Calculated properties

formula; symmetry; functional; result; lab value
InNaSe4Sn; I-4; HSE06; computed E_gap 2.47 eV; -
Cs2O6PbTe; Fm-3m; r²SCAN+rVV10; bulk modulus B0 85 GPa; -
Na3SbS4; I-43m; PBE; "crystallographic density Dx 2.77 g/cm3; cohesive energy 3.04 eV/atom"; -
Ag2Be3Te4; P-4m2; r²SCAN+rVV10; E_f -0.24 eV/atom; -
F6GaTa; P-1; r2SCAN; "crystallographic density Dx 5.80 g/cm3; energy relative to competing phases 284 meV atom⁻¹; cohesive energy 4.81 eV/atom"; -
OsSb3Sc5; P63/mcm; r2SCAN; "largest local moment 0.44 Bohr magnetons; net magnetization 0.09 T; unsigned degree of spin polarisation at EF 12 %; energy gain of the FM state over the most stable alternative spin configuration 9 meV per magnetic atom"; -
GeH3Rb; P21/m; G0W0 with the Bethe-Salpeter equation (from r²SCAN); "lowest zero-momentum exciton energy EX (G0W0/BSE) 3.96 eV; computed electron–hole binding energy counted in the optical gap E_opt 0.61 eV"; -
Y4MgS7; Cm; r2SCAN; E_f -2.25 eV/atom; -
AsSe3Tl3; R3m; r2SCAN; average volume per atom 30.1 Å³ per atom; volume = 28.50 Å³/atom (diffraction)
BaBrNbO3; I4mm; r²SCAN+rVV10; computed E_gap 2.49 eV; -
Ba3O6Te; Fm-3m; AFQMC on the volume (against r²SCAN); ΔV/V (AFQMC − DFT) -1.0 %; -
B6UW2; R-3m; r2SCAN; bulk modulus B0 286 GPa; -
As2Cd3; P42/nmc; r²SCAN+rVV10; "rigidity modulus 21 GPa; Young's modulus 55 GPa"; As2Cd3 (I41/acd): Young's modulus = 43.6 GPa (polycrystal, ultrasonic wave velocities)
I2La2Te; R-3m; vdW-DF3-opt2; E_f -1.52 eV/atom; -
ordered Cs0.5K2.5As; P3m1; r²SCAN+rVV10; average volume per atom 38.2 Å³ per atom; -
Cs2MoO4; Fd-3m; HSE06; "computed direct band gap 5.21 eV; crystallographic density Dx 4.43 g/cm3; energy relative to competing phases 93 meV atom⁻¹"; Cs2MoO4 (orthorhombic, Pnma): density = 4.36 g/cm³ (ceramic, 298 K, theoretical density from X-ray lattice parameters, powder XRD)